Simulation summary

compound  space group  method  remark  theoretical E_gap [eV]  measured
NdTmTe3  Pnma  r2SCAN+rVV10  4f levels left out  0.12  -
Ca2UO5  C2/c  r²SCAN  -  2.32  -
TlAgCdTe3  Cm  r2SCAN+rVV10  -  0.00  -
Dy2O2IBr  P4mm  HSE  4f levels left out  4.46  -
LaYO2(O2)  Cm  an optimally tuned hybrid with spin-orbit coupling  -  6.66  -
Tb(SH)S  P21/m  HSE  4f levels left out  3.03  -
YBiO4  P21/c  r²SCAN  -  1.25  -
Ba3AlP3  Cmce  HSE  -  1.35  -
Cd5OS4  I-4  HSE  -  1.75  -
GaO  Imm2  G0W0 with spin-orbit coupling  -  3.64  -
La3ScO6  R-3  HSE  -  5.64  -
Ta4SiB  P4/mcc  r²SCAN  -  0.00  -
IrSb2  P2_1/c  HSE  -  0.93  band gap = 0.98 eV (polycrystal, from high-temperature transport measurements)
AuIn3O6  P-1  HSE  -  2.65  -
MgCdSi2As4  I-4  HSE  -  1.88  -
ZnCN2  I-42d  PBE0  -  5.60  band gap = 4.32 eV (indirect gap)
NbWSe4  Pmmn  rev-vdW-DF2  -  0.00  -
half-Heusler TiPtGe  F-43m  evGW0  -  1.23  -
Sr2MgUO6  P2_1/c  r²SCAN  -  2.39  -
BaSiO3  P2_1/c  HSE  -  6.49  -
MgGa2SnN4  Pmn21  HSE  -  2.57  -
Ge3Te4  Cmmm  HSE  -  0.00  -
quartz (SiO2)  P3_221  HSE  -  7.87  band gap = 8.9 eV (α-quartz)
ZnMnO3  R-3  r2SCAN+U  -  2.07  -
La3Au3Sb4  I-43d  HSE  -  0.91  band gap = 0.15 eV (polycrystal, optical reflectivity)
Mg2CdO3  Immm  HSE  -  3.30  -
zinc-blende MgTe  -  G0W0 with spin-orbit coupling  -  3.87  band gap = 3.5 eV (quoted in the Experimental column of Table 1)
Pb2P2Se6  P2_1/c  r2SCAN+rVV10  -  1.91  band gap = 1.88 eV
Ca5Ge3O11  P-1  HSE  -  5.19  -
HfSiO4  I4_1/amd  an optimally tuned hybrid with spin-orbit coupling  -  8.54  HfSiO4 (amorphous): band gap = 6.0 eV
ScAl3N4  Cm  evGW0  -  5.62  -
CaBr2·2H2O  Pbcn  HSE  -  5.94  -